First-principles data

At the r2SCAN+rVV10 level, Bi3Te2S2 [C2/m] shows a plasma energy along the a direction of 2.64 eV, a plasma frequency for light polarized along b of 3.45 eV, a c-axis plasma energy ħω_p of 2.36 eV and a plasma frequency maximized over polarization directions of 3.45 eV.

At the r²SCAN level, tetragonal Nb<sub>3</sub>Te<sub>2</sub> [I4/mmm, tetragonal] shows a product of bulk resistivity and electron mean free path of 18.1 10⁻¹⁶ Ω m², a ρ × λ (best axis) of 12.7 10⁻¹⁶ Ω m², a resistivity–mean free path product along the least favorable axis of 127.9 10⁻¹⁶ Ω m² and a current spin polarisation (positive for majority spin) of 0.00 %.

At the r²SCAN level, the orthorhombic AsCoNb (013) surface [Pnma, orthorhombic] shows a surface energy γ of 1.80 J m⁻².

According to r²SCAN, rhombohedral Au<sub>2</sub>La<sub>2</sub>Pd<sub>15</sub> [R-3m, rhombohedral] has a magnetic moment per atom of 0.00 Bohr magnetons per atom.

According to r2SCAN+U, Bi2FeO6 [P312] has a largest site-resolved magnetic moment of 3.90 Bohr magnetons, a magnetization of 0.42 T, a magnitude of the spin polarisation P at the Fermi energy of 41 % and an energy by which FM order is favored over the best competing order of 10 meV per magnetic atom.

At the r²SCAN level, β1-AlCu<sub>3</sub> [Fm-3m, cubic] shows a magnetic moment per atom of 0.00 Bohr magnetons per atom.

According to r2SCAN+U, orthorhombic Ca<sub>2</sub>O<sub>3</sub>V [Immm, orthorhombic] has a G of 89 GPa and an elastic modulus (E) of 219 GPa.

At the HSE06 level, Li3BiS3 [R-3] shows a theoretical direct gap E<sub>g</sub>^dir of 3.18 eV.

At the HSE06 level, monoclinic PS<sub>2</sub> [P2<sub>1</sub>, monoclinic] shows a theoretical band-gap energy of 2.37 eV.

At the r²SCAN level, TmRh3C [Pm-3m] (remark: 4f moments left out) shows a magnetic moment per atom of 0.00 Bohr magnetons per atom.

According to r²SCAN, the (14-50) surface of Bi6MoO12 [R-3] has a surface energy γ of 0.28 J m⁻².

According to HSE06+D3, HfS3 [P21/m] (temperature: 300) has a c-axis κ<sub>l</sub> at T = 300 K obtained by solving the BTE at the HSE06 level of 2.43 W/m·K.

At the r2SCAN+rVV10 level, Zn3Ti2O7 [Cmc21] shows a magnetic moment per atom of 0.00 Bohr magnetons per atom.

According to Boltzmann equation in r2SCAN, NaSbTeO6 [P-31c] has a relative coherence contribution to the lattice thermal conductivity at 300 K (BTE, r2SCAN) of 1.83 %, a max-to-min anisotropy ratio of the phonon thermal conductivity at 300 K from r²SCAN BTE calculations of 9.45, a r2SCAN BTE phonon thermal conductivity κ<sub>ph</sub> in the direction of poorest heat conduction at 300 K of 1.88 W/m·K, a mean relative phonon linewidth at 300 K (r2SCAN) of 1.3 % and an average lattice thermal conductivity at 300 K (r2SCAN) of 12.46 W/m·K.

According to r²SCAN, the cubic Nb<sub>11</sub>W<sub>5</sub> (321) surface [Pm-3m, cubic] has a surface energy γ of 2.85 J m⁻².

At the r2SCAN+rVV10 level, tetragonal MoNb<sub>5</sub> [P4/mmm, tetragonal] shows a magnetic moment per atom of 0.00 Bohr magnetons per atom.

At the r2SCAN+rVV10 level, cubic Pb<sub>3</sub>Se<sub>4</sub>Tl [Pm-3m, cubic] shows a current spin polarisation (positive for majority spin) of 0.00 %, an RMS Fermi velocity v<sub>F</sub>,rms of 4.60 10⁵ m/s, a smallest unscreened plasma frequency for any polarisation direction of 2.22 eV, a product of bulk resistivity and electron mean free path of 49.4 10⁻¹⁶ Ω m², a ρ × λ (best axis) of 49.4 10⁻¹⁶ Ω m² and a resistivity–mean free path product along the least favorable axis of 49.4 10⁻¹⁶ Ω m².

At the r2SCAN, from the Fermi surface level, hexagonal GeTi<sub>2</sub> [P-62m, hexagonal] shows an average unscreened plasma frequency of 2.62 eV.

At the r²SCAN level, the (100) face of NdRh₃H₆ [Cm] shows a surface energy γ of 0.72 J m⁻².

According to GW (G0W0 from r2SCAN), NdYCl3 [C2/m] (start: r²SCAN) (remark: 4f levels left out) has a theoretical band-gap energy of 1.32 eV.

At the r²SCAN level, the (100) surface of L10 NiPt [P4/mmm] shows a surface energy γ of 2.26 J m⁻².

At the strained cells' levels (r2SCAN, without spin-orbit coupling) level, tetragonal Ag<sub>2</sub>MgS<sub>4</sub>Si [I-42m, tetragonal] shows an electron deformation potential of 4.7 eV.

At the r²SCAN level, orthorhombic Rh<sub>5</sub>W [Cmmm, orthorhombic] shows a heat of formation of -0.20 eV per atom.

At the HSEsol level, wurtzite-stannite Cu2CdGeS4 [Pmn21] shows a theoretical direct gap E<sub>g</sub>^dir of 1.74 eV, a crystallographic density D<sub>x</sub> of 4.71 g/cm^3 and an energy above the convex hull of competing phases of -19 meV atom⁻¹. Experiment gives Cu2CdGeS4 (Pmn21) a band gap of 2.04 eV (powder, external quantum efficiency edge) and a density of 4.6 g/cm³ (orthorhombic, calculated from X-ray cell).

At the isotropic Eliashberg theory in PBEsol, with spin-orbit coupling level, hexagonal Bi<sub>2</sub>ReZr<sub>6</sub> [P-62m, hexagonal] shows a superconducting transition temperature from isotropic Eliashberg theory including spin-orbit coupling of 5.0 K.

According to Eliashberg theory (on r2SCAN's linear response, with PBEsol's spin-orbit correction), orthorhombic LaPtSi<sub>2</sub> [Cmcm, orthorhombic] has a linear specific heat coefficient γ<sub>el</sub> (r2SCAN, incl. any SOC correction) of 4.08 mJ/(mol K²), an anisotropic Eliashberg T<sub>c</sub> (r2SCAN, with any spin-orbit correction) of 0.2 K, an electron-phonon coupling constant λ of 0.365, a r2SCAN-based isotropic Migdal–Eliashberg critical temperature corrected for spin-orbit interaction where applicable of 0.2 K, a clean-limit λ<sub>L</sub> (r2SCAN, SOC-corrected where applicable) of 54 nm and a ξ<sub>0</sub> (clean limit, r2SCAN + any SOC correction) of 4095 nm.

According to Boltzmann equation in the hybrid HSE06, wolframite InO<sub>4</sub>Ta [P2/c, monoclinic] (temperature: 300) has a direction-averaged lattice thermal conductivity κ<sub>lat</sub> at 300 K from the HSE06 phonon BTE of 12.16 W/m·K, a lattice thermal conductivity along the least conductive direction at 300 K (BTE, HSE06) of 9.06 W/m·K, a ratio of maximum to minimum directional lattice thermal conductivity at 300 K from the Boltzmann transport equation with HSE06 of 1.70, a mode-averaged relative phonon linewidth ⟨Γ/ω⟩ (HSE06 + BTE, 300 K) of 1.47 % and a coherence (tunnelling) conductivity normalised to total κ<sub>L</sub> at 300 K (HSE06 + BTE) of 2.86 %.

At the AMSET without the carriers' screening of phonons (r2SCAN's bands fitted to HSE06's, with spin-orbit coupling) level, tetragonal AlCuHg<sub>2</sub>S<sub>4</sub> [I-4, tetragonal] shows a ratio of POP to total scattering rate for electrons in the pristine crystal at T = 600 K of 97 %, a best-to-worst-axis S²σ ratio at 600 K from AMSET, at the electron concentration that maximizes the best-axis S²σ of 1.2, a maximum n-type power factor along the best axis at 600 K (AMSET) of 3.6 μW/(cm K²), an electrical conductivity at an electron concentration of 10¹⁹ cm⁻³ and 600 K (AMSET) of 106 S/cm and an AMSET-calculated mobility at 600 K for an electron concentration of 10¹⁹ cm⁻³ of 66 cm²/Vs.

According to DD-r2SCANH with spin-orbit coupling, monoclinic AgGaSe<sub>3</sub>Zn [Cm, monoclinic] has an excess of the smallest direct bandgap over the fundamental bandgap at the DD-r2SCANH level of 0.02 eV.

According to r²SCAN, the (101̄1) face of Tb₂CTe [P6₃/mmc] has a surface energy γ of 0.98 J m⁻².

According to r²SCAN, tetragonal Al<sub>2</sub>Ti<sub>3</sub>Zn<sub>2</sub> [I4/mmm, tetragonal] (remark: the magnetic order is undecided) has a largest site-resolved magnetic moment of 0.79 Bohr magnetons, a magnetization of 0.00 T, a magnitude of the spin polarisation P at the Fermi energy of 0.00 % and an energy by which FM order is favored over the best competing order of 0.0 meV per magnetic atom.

According to r²SCAN, monoclinic O<sub>5</sub>Sc<sub>2</sub>Si [C2/c, monoclinic] has a V/N of 12.1 Å^3/atom.